Na$_{6}$CdBr$_{8}$ in Fm$\bar{3}$m, no. 225, on the lattice of Na6CdCl8 by GGA-PBEsol (remark: without LO-TO splitting) → ω$_{max}$(Γ) 238 cm-1
w-boron nitride in P6$_{3}$mc, no. 186, -3% uniaxial strain along [0001] by r²SCAN (remark: without LO-TO splitting) → ω$_{max}$(Γ) 1169 cm-1; vs expt.: unstrained BN (hexagonal, P63/mmc): highest zone-centre phonon = 1370 cm⁻¹ (Lorentz oscillator parameters from literature infrared data)
tungsten(IV) selenide, 2D sheet by optB88-vdW (remark: without LO-TO splitting) → ω$_{max}$(Γ) 296 cm-1
In2GaSb3 in Cm by MACE-MPA-0 (machine-learned potential) (remark: without LO-TO splitting) → ω$_{max}$(Γ) 194 cm-1
Pb$_{2}$MgSeTe$_{2}$ in I4mm, no. 107 by PET-OMat-S (machine-learned potential) (remark: without LO-TO splitting) → ω$_{max}$(Γ) 198 cm-1
SrAl$_{2}$HfO$_{6}$ in Imm2, no. 44 by MACE-MPA-0 (machine-learned potential) (remark: without LO-TO splitting) → ω$_{max}$(Γ) 763 cm-1
CoAl$_{7}$ in Pmmm, no. 47 by MACE-MPA-0 (machine-learned potential) (remark: without LO-TO splitting) → ω$_{max}$(Γ) 383 cm-1
zinc-blende indium monophosphide in F$\bar{4}$3m, no. 216, -1.5% uniaxial strain along [110] by GFN1-xTB (tight binding) (remark: without LO-TO splitting) → ω$_{max}$(Γ) 337 cm-1; vs expt.: unstrained InP (zinc blende (B3), F-43m): highest zone-centre phonon = 306.9 cm⁻¹ (confocal micro-Raman)